orthorhombic Zn3MgS2Se2 [Amm2, orthorhombic] by DFT-PBEsol → unit-cell parameter a 3.926 Å, length of lattice vector b 7.910 Å, unit cell dimension c 11.13 Å, crystallographic density Dx 4.250 g/cm³, mean NN distance 2.380 Å
Ag4FeNi3O8 [C2/m] by PBE+U → formation energy per atom -0.93 eV/atom
hexagonal carborundum [P-6m2, hexagonal] by DFT (LDA) → volume 13.1 Å3/atom [experimental value: SiC (R3m): volume 10.33 Å³/atom (diffraction)]
trigonal BaSi2 [P-3m1] by DFT-r2SCAN → DOS within ~0.2 eV of EF 0.337 states/eV per atom
hexagonal CuCo [P-6m2, hexagonal] by DFT-r2SCAN → formation energy per atom 0.11 eV/atom
trigonal Mo2S3Se [P3m1, trigonal], [1-100] axis strained uniaxially by -3% by PBE+D3(BJ) → unit-cell parameter a 3.115 Å, unit cell dimension c 12.29 Å, crystallographic density Dx 5.793 g/cm³, mean NN distance 2.399 Å, distance from sulfur to the closest atom in its first coordination shell 2.375 Å, longest S bond length in the first coordination shell 2.408 Å
tetragonal RuW [P4/mmm, tetragonal] by DFT (LDA) → DOS within ~0.2 eV of EF 0.984 states/eV per atom, mean Fermi velocity ⟨vF⟩ 6.060 10⁵ m/s
α-MnS [Fm-3m] by DFT-PBE (remark: not the ground state) → net magnetic moment μ 2.23 Bohr magnetons per atom
In2Ga2AlSb5 [R3m], +0.75% biaxial strain in the (0001) plane by MACE-MPA-0+D3(BJ) (machine-learned potential) → elastic strain energy 1.089 meV atom⁻¹, mean biaxial stress (tension positive) 0.739 GPa
In6Se5S, freestanding sheet by DFT-PBE (remark: doubtful) → IP 5.97 eV
orthorhombic VSiCSn [Pmm2, orthorhombic] by PET-OMat-S (machine-learned potential) (remark: not the ground state) → formation energy per atom 0.61 eV/atom
rhombohedral Zn2SeTe [R3m, rhombohedral] by MS2 → calculated lowest direct band-gap energy E_dir 0.892 eV [experimental value: ZnSe0.5Te0.5 (alloy, F-43m): band gap 2.3 eV]
cubic antiperovskite BiCa3N, at the lattice parameters of Ca3AuN by DFT-PBEsol → arithmetic mean of the Voigt and Reuss shear moduli 57.23 GPa, Hill Young's modulus EH 135.7 GPa, single-crystal elastic constant C11 151.1 GPa, single-crystal elastic constant C12 32.36 GPa, single-crystal elastic constant C44 55.84 GPa
rhombohedral InSc3N4 [R-3m, rhombohedral] by r²SCAN+D3(BJ)-ATM (remark: doubtful: it includes the strain energy of another functional's geometry) → formation energy per atom -1.67 eV/atom
Sn3GeSi3 [Cm] by LDA+SOC → DOS within ~0.4 eV of EF 0.090 states/eV per atom
rhombohedral Bi2LiCsO6 [R3, rhombohedral] by DFT-PBEsol → formation energy per atom -1.02 eV/atom
rhombohedral TiZrN2 [R-3m, rhombohedral] by DFT-PBE → DOS within ~0.2 eV of EF 0.407 states/eV per atom, mean Fermi velocity ⟨vF⟩ 6.579 10⁵ m/s
cubic GaNiAs [F-43m, cubic] by DFT (LDA) → volume 14.8 Å3/atom
α-trisilicon tetranitride by PBE+D3(BJ) → hole effective mass (harmonic mean over directions) 1.440 mₑ
double perovskite TaLa2LiO6, biaxial ε∥ = -2%, (001) plane by DFT-PBEsol (remark: doubtful) → average electron effective mass 2.27 mₑ
Ga4Al2P3N3 [Pm] by DFT-PBEsol (remark: doubtful) → θD from the mean sound velocity 448.6 K
Li3Zn [Fm-3m], on the lattice of Li3Au by vdW-DF2 → B0 25 GPa
Ca3Ag3P2Sb [P-6], on the lattice of Ca3Ag3P2As by DFT-PBE (remark: without LO-TO splitting) → highest phonon wavenumber at q = 0 (without LO–TO splitting) 252 cm-1
NbVS4, freestanding sheet by DFT (LDA) → formation energy per atom -1.09 eV/atom
monoclinic Ga7InP5As3 [Cm, monoclinic] by vdW-DF-C09 → formation energy per atom -0.32 eV/atom
TaNb3As2P2 [Pmm2], +2.4% uniaxial strain along [001], other dimensions held by DFT-r2SCAN → mean NN distance 2.576 Å, distance from tantalum to the closest atom in its first coordination shell 2.546 Å, longest Ta bond length in the first coordination shell 2.621 Å
monoclinic ZnMgO2 [Cm, monoclinic] by DFT-PBE → average electron effective mass 0.26 mₑ
monoclinic NiPdTi2Si4 [Pm, monoclinic], shear strain of +6.75% between the [010] and [001] directions by PET-OMat-S (machine-learned potential) → elastic strain energy 22.17 meV atom⁻¹, τ_shear 6.955 GPa
AgInI2, sheet, -1.6% uniaxial strain along a shortest lattice vector by HSE06@PBE → electron affinity χ 3.18 eV
tetragonal SnGaCo3Mn3 [P4mm, tetragonal] by SevenNet-l3i5 (machine-learned potential) → arithmetic mean of the Voigt and Reuss shear moduli 74.30 GPa, Hill Young's modulus EH 197.3 GPa, single-crystal elastic constant C11 268.7 GPa, single-crystal elastic constant C12 111.1 GPa, single-crystal elastic constant C13 181.5 GPa, single-crystal elastic constant C33 249.6 GPa
wurtzite boron monophosphide by DFT-PBE → calculated VBM–CBM gap 0.99 eV [experimental value: BP (F-43m): band gap 2.0 eV (300 K)]
Cs2CrCl4 [I4/mmm] by SevenNet-l3i5 (machine-learned potential) → volume 32.5 Å3/atom